Calculated properties

[mBEEF] CeZrPd2Sb2 [C2/m], +3% uniaxial strain along [11-20]: largest on-site spin moment = 1.014 μB
[HISS] Al2MnTe4 [I-42m], +3.38% [001]/[110] shear strain: largest on-site spin moment = 4.669 μB, strain energy = 2.121 meV atom⁻¹, shear stress = 0.630 GPa
[r²SCAN] Fe2BiSbO8 [Immm], +2.4% uniaxial strain along [100], other dimensions held: largest on-site spin moment = 4.062 μB, strain energy = 7.852 meV atom⁻¹, uniaxial stress σ (positive in tension) = 8.848 GPa
[BEEF-vdW] NiCuGe3O8 [Cm], -2.25% biaxial strain parallel to (100): largest on-site spin moment = 1.601 μB, strain energy = 12.92 meV atom⁻¹, average in-plane normal stress (+ tensile, − compressive) = -8.567 GPa
[PBEsol+SOC] OsHBr6 [C2/m], at 2 GPa: largest on-site spin moment = 0.999 μB, largest orbital moment magnitude on any atom = 0.012 μB
[mBEEF] Ba2OsBiO6 [R-3], at 1.5 GPa (remark: not the ground state): largest on-site spin moment = 2.097 μB
[DFT-LDA] Mn2Sr2OTe2F2 [I4/mmm]: largest on-site spin moment = 4.027 μB
[optB86b-vdW] K2CrH5 [P4/mmm]: largest on-site spin moment = 2.988 μB
[optB86b-vdW+U] Rb2MnI4 [I4/mmm], -2.25% biaxial strain in the (001) plane: largest on-site spin moment = 4.573 μB
[PBEsol+SOC] IrCdF6 [R-3]: largest on-site spin moment = 0.204 μB, largest orbital moment magnitude on any atom = 0.462 μB
[HSE] AcCuTeO6 [P312], +2.4% shear strain between [11-20] and [0001]: largest on-site spin moment = 1.105 μB, strain energy = 1.529 meV atom⁻¹, shear stress = 1.498 GPa
[N12] Cs2Pd2CoS4 [Fmmm]: largest on-site spin moment = 0.895 μB
[LDA+U] SrMn2Cl6 [P-31m]: largest on-site spin moment = 4.582 μB
[PBEsol+U] ordered Cs0.5Rb1.5NiO2 [Amm2]: largest on-site spin moment = 1.446 μB
[mTASK] AlMnF5 [Immm], under biaxial strain of +2.4% in the (100) plane, other dimensions fixed: largest on-site spin moment = 4.768 μB; vs experiment: unstrained AlMnF5 (phase not stated): ordered moment 4.05 μB (for Mn, 1.2 K)
[r²SCAN] GeCu2O4 [C2/c]: largest on-site spin moment = 0.687 μB; vs experiment: GeCu2O4 (I41/amd): ordered moment 0.89 μB (for Cu, roughly, at 2 K, by neutron diffraction, on a powder)
[r²SCAN] ordered MnS0.75Se0.25 [Cm], at the lattice parameters of Cd4S3Se: largest on-site spin moment = 4.594 μB
[HSE] ErCsS2 [R-3m], +1.2% biaxial strain parallel to (0001): largest on-site spin moment = 2.961 μB
[HSE] OsCeNaH6 [F-43m], under 8 GPa pressure: largest on-site spin moment = 0.938 μB
[HSE] pyrochlore V2Lu2O7, under uniaxial strain of +1.2% in the [110] direction: largest on-site spin moment = 0.880 μB, strain energy = 1.218 meV atom⁻¹, uniaxial stress σ (positive in tension) = 2.944 GPa; vs experiment: unstrained V2Lu2O7 (Fd-3m): ordered moment 0.95 μB (powder, for V, 5 K, SQUID saturation moment per V)
[DFT-LDA] PtMnF6 [R-3]: largest on-site spin moment = 4.281 μB
[optB88-vdW] CoK2F2Br2 [C2/m], +1% biaxial strain parallel to (001) (remark: doubtful: the run may have ended in a false, metastable or unconverged electronic or spin state): largest on-site spin moment = 2.544 μB
[r²SCAN] Rb2LiMoF6 [Fm-3m], on the lattice of K2LiMoF6: largest on-site spin moment = 1.949 μB
[B1WC] Ba2RuInO6 [Fm-3m], +1.5% biaxial strain in the (111) plane (remark: not the ground state): largest on-site spin moment = 2.030 μB